Simulation summary

LaBaLiTeO6 (space group F-43m), P = 4 GPa by GGA-PBEsol => computed direct band gap 3.480 eV
AlInCu2Se4 (space group P-3m1) by WC => computed direct band gap 0.547 eV
TaCuS3 (space group Pnma), +1% isotropic strain within the (001) plane by r²SCAN => computed direct band gap 0.711 eV; vs measured: unstrained TaCuS3 (Pnma): band gap = 1.24 eV (photoluminescence)
Hf2CdMgO6 (space group R3) by r²SCAN => computed direct band gap 4.210 eV
Na3Cl2I (space group P-3m1), +1.6% biaxial strain in the (0001) plane by HSE06@PBE => computed direct band gap 3.939 eV
silicon dioxide (space group I4/mmm), P = 6 GPa by HSE06@PBE => computed direct band gap 7.187 eV; vs measured: SiO2 (P42/mnm) at ambient pressure: optical gap = 8.75 eV (single crystal, 290 K, optical absorption threshold)
WSnO5 (space group I4mm), P = 3 GPa by DFT-LDA => computed direct band gap 2.587 eV
HgCdBr2I2 (space group P-4m2), +0.5% axial strain in the [110] direction by B3LYP => computed direct band gap 2.453 eV
TaBiBa2S6 (space group Fm-3m) by HSE06@PBE => computed direct band gap 2.154 eV
InB5N6 (space group R32) by PBE+D3(BJ) => computed direct band gap 3.162 eV
LaH2F (space group P6/mmm), -0.8% axial strain in the [11-20] direction by HSE06@PBE => computed direct band gap 3.272 eV
potassium metastannate (space group Pnma), +4.5% isotropic strain within the (100) plane by GGA-PBE => computed direct band gap 2.277 eV
Zr2HfS5Se (space group P3m1), +4.5% shear, axes [1-100] and [11-20] by HSE06@PBE => computed direct band gap 1.744 eV
Sb2WO6 (space group Aea2), +4.5% biaxial strain parallel to (010), zero out-of-plane strain by HSE06@PBE => computed direct band gap 3.330 eV; vs measured: Sb2WO6 (P-1): band gap = 2.42 eV (nanostructure, UV-vis absorption edge of a suspension)
monoclinic aluminium niobate, +0.5% axial strain in the [100] direction by GGA-PBE => computed direct band gap 3.881 eV
4H-PbI2 (space group P63mc) by rVV10 => computed direct band gap 1.979 eV; vs measured: PbI2 (P63mc): band gap = 2.46 eV (nanostructure, 6 nm, band-edge photoluminescence peak wavelength)